{"compound": "hexagonal MoCo9", "space_group": "P-6m2", "system": "under biaxial strain of +1.6% in the (0001) plane", "method": "r2SCAN", "atomic volume [Å3/atom]": 11.5}
{"compound": "monoclinic NbMoS2Se2", "space_group": "Pm", "method": "PBE+D3(BJ)", "atomic volume [Å3/atom]": 18.8}
{"compound": "tetragonal SrPbNb2O6", "space_group": "P4/mmm", "system": "under biaxial strain of +3% in the (001) plane", "method": "PBE", "atomic volume [Å3/atom]": 14.1}
{"compound": "15R-carborundum", "method": "GFN1-xTB (tight binding)", "remark": "doubtful: it relaxed to a cell whose proportions differ from the given one's by over 8%", "atomic volume [Å3/atom]": 12.1, "measured": "SiC (P3m1): volume 10.34 Å³/atom (diffraction)"}